First-principles data

* RuLi3 (Cmcm): r2SCAN formation energy 0.58 eV atom⁻¹
* MoWSi4N8 (P-6m2): r2SCAN+rVV10 formation energy -1.17 eV atom⁻¹
* manganese chloride (Cm): PBE formation energy -1.08 eV atom⁻¹; vs experiment: MnCl2 (R-3m): formation enthalpy -483.8 kJ/mol (298 K)
* InZn2LiSe4 (Pc): r2SCAN formation energy -0.94 eV atom⁻¹
* EuAu (Pnma): r2SCAN formation energy -0.87 eV atom⁻¹
* Ru2SmSi2 (I4/mmm): r2SCAN formation energy -0.97 eV atom⁻¹
* Na2SrTiO4 (I-4): r2SCANh formation energy -2.68 eV atom⁻¹
* rock-salt ScP (Fm-3m): r2SCAN formation energy -1.69 eV atom⁻¹; vs experiment: formation enthalpy -343 kJ/mol (298 K, Knudsen effusion at 1767-2209 K)
* NdSeCl (P-62m): PBE formation energy -2.06 eV atom⁻¹
* Fe3Rb2Si2O9 (P-3m1): r2SCAN formation energy -2.19 eV atom⁻¹
* BiCaLi (P63mc): r2SCAN+rVV10 formation energy -0.94 eV atom⁻¹
* HgNi3N (Pm-3m): r2SCAN formation energy -0.02 eV atom⁻¹
* RbZnAs (P63/mmc): r2SCAN formation energy -0.58 eV atom⁻¹
* ZrTeI2 (C2/m): HSE06 formation energy -1.06 eV atom⁻¹
* AuKCs2O2 (P42/mnm): r2SCAN+rVV10 formation energy -1.15 eV atom⁻¹
* IrAg2K2O4 (C2/m): r2SCAN formation energy -0.87 eV atom⁻¹
* AuLiI4 (C2/c): r2SCAN+rVV10 formation energy -0.45 eV atom⁻¹
* K4P2O7 (R3m): r2SCAN formation energy -2.36 eV atom⁻¹; vs experiment: K4P2O7 (phase not stated): formation enthalpy -3202 kJ/mol
* AlCo2LiO4 (Pmn21): r2SCAN+U formation energy -2.12 eV atom⁻¹
* bcc selenium (Im-3m): PBE formation energy 0.59 eV atom⁻¹; vs experiment: Se (amorphous): formation enthalpy 1.2 kcal/mol (298 K, glassy)
* Sn2Na5 (R-3m): r2SCAN formation energy -0.24 eV atom⁻¹
* Pa2RbCsSe6 (Amm2): r2SCANh formation energy -1.68 eV atom⁻¹
* InNa5O4 (P-4m2): r2SCAN formation energy -1.52 eV atom⁻¹
* Rb2BrCl (R-3m): PBE formation energy -1.88 eV atom⁻¹